Calculated properties

Within GGA-PBEsol, Cd8Se3STe4 in P3m1 is found to have a bulk modulus B of 50 GPa.
Within PET-OMat-S (machine-learned potential), Fe2Ni2B3 in C2/c is found to have a bulk modulus B of 235 GPa.
Within GFN1-xTB (tight binding), MgCdGa4O8 in F-43m is found to have a bulk modulus B of 92 GPa.
Pb4TeSe3 in R3m was studied in r²SCAN, where its bulk modulus B equals 34 GPa.
Within GGA-PBE, ScGaO3 in C2/m is found to have a bulk modulus B of 143 GPa.
Zr2N2ClBr in R3m was studied in PBE+D3(BJ), where its bulk modulus B equals 53 GPa.
LaScNb2O8 in C2 was studied in MACE-MPA-0 (machine-learned potential), where its bulk modulus B equals 126 GPa.
SnHfGe2O8 in P2 was studied in SevenNet-l3i5 (machine-learned potential), where its bulk modulus B equals 192 GPa.
Within MACE-MPA-0 (machine-learned potential), HfTiMoN3 in Pm is found to have a bulk modulus B of 242 GPa.
Within GGA-PBEsol, B1 lead(II) sulfide is found to have a bulk modulus B of 61 GPa. As measured, it has a bulk modulus of 58.6 GPa (galena, 298 K, adiabatic, from single-crystal constants).
Within PET-OMAD-S (machine-learned potential), Sc2Ta2GaAs in F222 is found to have a bulk modulus B of 128 GPa.
NaLiN2O6 in R-3 was studied in MACE-MPA-0+D3(BJ) (machine-learned potential), where its bulk modulus B equals 39 GPa.
Within GGA-PBEsol, rhombohedral LAO is found to have a bulk modulus B of 196 GPa. When it is measured, the bulk modulus is 190 GPa.
Within GGA-PBEsol, Si3C in Imm2 is found to have a bulk modulus B of 132 GPa.
Cd2Zn8Te5SSe4 in Pm was studied in Stillinger-Weber (force field), where its bulk modulus B equals 67 GPa.
Within GGA-PBE, InGaAl2O6 in R3 is found to have a bulk modulus B of 191 GPa.
Within GGA-PBEsol, Mg3Zn3Te2Se4 in Cm is found to have a bulk modulus B of 50 GPa.
Within GGA-PBEsol, Cu3Zn2Pd in P-3m1 is found to have a bulk modulus B of 150 GPa.
Within PET-OMAD-S+D3(BJ) (machine-learned potential), InGaPAs in Pmm2 is found to have a bulk modulus B of 69 GPa.
BaSr3S4 in Pm-3m was studied in GGA-PBE, where its bulk modulus B equals 47 GPa.
Within GGA-PBEsol, Mg3CdZn2O6 in P3m1 is found to have a bulk modulus B of 163 GPa.
CeFeNiSi in Cmcm was studied in PET-OMat-S (machine-learned potential), where its bulk modulus B equals 120 GPa.
Cs2HF in R-3m was studied in GGA-PBEsol, where its bulk modulus B equals 17 GPa.
Within GGA-PBEsol, Mn2NbVO7 in Cm is found to have a bulk modulus B of 108 GPa.
Within GGA-PBEsol, Ti2CuAl in Cmmm is found to have a bulk modulus B of 130 GPa.
NaLiNb2O6 in R3 was studied in MACE-MPA-0 (machine-learned potential), where its bulk modulus B equals 87 GPa.
Al3InGa4As8 in P3m1 was studied in PET-MAD-S 1.6 (machine-learned potential), where its bulk modulus B equals 65 GPa.
Within r²SCAN+rVV10, L10 PdAu is found to have a bulk modulus B of 183 GPa.
Within LDA, Si2SnGe in Pmm2 is found to have a bulk modulus B of 74 GPa.
TiMoN in I-4m2 was studied in PET-MAD-S 1.6 (machine-learned potential), where its bulk modulus B equals 237 GPa.
Within PET-OMAD-S (machine-learned potential), CdZn3SeSTe2 in Cm is found to have a bulk modulus B of 54 GPa.
Within MACE-MPA-0+D3(BJ) (machine-learned potential), K5Sr2P3 in I4/mmm is found to have a bulk modulus B of 25 GPa.